First-principles data

crystal	symmetry	measured	method	result
orthorhombic Ac₂NiO₄	Immm	-	r2SCAN+U+rVV10	density ρ 8.70 g cm⁻³; E_hull (compound itself excluded from the hull) 143 meV/atom
hexagonal HfRhGe	P6̄2m	-	r2SCAN	volume per atom 16 Å^3/atom
cubic Li₂BeF₄	Fd3̄m	Li2BeF4 (R-3): volume = 10.82 Å³/atom (diffraction)	PBE	volume per atom 9 Å^3/atom
tetragonal GeSi₂P₄	I4̄	-	r2SCAN	volume per atom 20 Å^3/atom
BaCu2Sn2	P4/nmm	-	r2SCAN	enthalpy of formation -0.4 eV per atom
orthorhombic Rb₂P₃	Fmmm	-	HSE06	calculated energy band gap 1.4 eV
orthorhombic KNaS	Pnma	-	r2SCAN	volume per atom 25 Å^3/atom
hexagonal Mg₃(BO₃)F₃	P6₃/m	-	HSE06	calculated energy band gap 7.7 eV
tetragonal Sr₂GaTaO₆	I4/m	-	DD-r2SCANH with spin-orbit coupling	calculated energy band gap 6.6 eV
trigonal Rb₃YF₆	P3̄1c	-	HSE06	calculated minimum direct band gap 8.13 eV
α-LiMgP	-	band gap = 2.43 eV (optical)	HSEsol	calculated energy band gap 2.1 eV
CsNaSnSeS	Pnma	-	r2SCAN+rVV10	volume per atom 32 Å^3/atom
cubic ZnZrF₆	-	-	PBE	density ρ 3.32 g cm⁻³; E_hull (compound itself excluded from the hull) -41 meV/atom; cohesive energy 5.00 eV per atom
hexagonal RuIr	P6̄m2	-	r2SCAN	enthalpy of formation 0.0 eV per atom
rhombohedral Li₁₅Mg₂Ge₂	R3̄m	-	PBE	total magnetic moment per atom 0.0 μ_B/atom
rhombohedral Al₃SiO₆F	R3m	-	r2SCAN	total magnetic moment per atom 0.0 μ_B/atom